First-principles data

copper barium tin sulfide (BaCu2SnS4) (space group P3121, trigonal) by r²SCAN -> calculated least direct gap with spin-orbit coupling 0.74 eV; vs experiment: band gap 1.88 eV (UV-vis diffuse reflectance)